Formula, Space group, Case, expt., Functional, Volume [Å³/atom]
SrP2O6, "P-31m, No. 162", -, SrP2O6 (P21/c): volume = 13.76 Å³/atom (diffraction), SCAN+rVV10, 11
RbCuO2, "Cmcm, No. 63", -, volume = 19.50 Å³/atom (diffraction), HSE06 hybrid DFT, 20
SrLaNO, "R3m, No. 160", -, -, r2SCAN meta-GGA, 18
LiAl2BiO6, R3, -, -, r²SCAN+D3(BJ), 10
Mg2Cd4TeSSe4, "C2/m, No. 12", -, -, r2SCAN meta-GGA, 23
Mg4IrPtSi2, "P-6m2, No. 187", -, -, PET-OMat-S (machine-learned potential), 17
InRu2Al3, P4/mmm, -, -, DFT (PBEsol), 15
HfTi2Te6, "P-31m, No. 162", -3% biaxial strain parallel to (0001), -, rVV10, 28
Sc2PtAg, "P4/mmm, No. 123", -, -, HSE12s, 19
CaAgI5Br, "P1, No. 1", -, -, DFT (PBEsol), 36
Ru2Co, "C2/c, No. 15", -, -, r2SCAN meta-GGA, 13
In3Ga2AsSb4, "R3m, No. 160", -, -, r2SCAN meta-GGA, 31
Al4TeSeS2, R3m, -, -, HSE06+D3(BJ), 24
VWCN, "P3m1, No. 156", under uniaxial strain of +0.8% in the [11-20] direction, -, PET-OMat-S (machine-learned potential), 10
InAlSSe, "Pm, No. 6", -, -, rVV10, 26
Mg2PN3, Cmc21, +1% biaxial strain in the (100) plane, unstrained Mg2PN3 (Cmc21): volume = 10.87 Å³/atom (diffraction), DFT (PBEsol), 11
CsRbCd2Bi2, "P4mm, No. 99", -, -, MACE-MPA-0 (machine-learned potential), 39
B4N2AsP, "Pm, No. 6", -, -, AM05, 9
MgHgZn2S4, I-42m, -, -, WC, 21
ZrW2Mo5, "I4/mmm, No. 139", -, -, PET-OMat-S (machine-learned potential), 16
MgPb2SnTe4, "P2/m, No. 10", -, -, PET-OMat-S (machine-learned potential), 33
TiTaWPt, "P4mm, No. 99", -, -, MACE-MPA-0 (machine-learned potential), 16
SO2, "P212121, No. 19", under 8 GPa pressure, "SO2 (Aea2) at ambient pressure: volume = 18.45 Å³/atom (143 K, diffraction)", rVV10, 13
Mg2TeSe, P4/mmm, 1 + 1 superlattice, -, r2SCAN meta-GGA, 23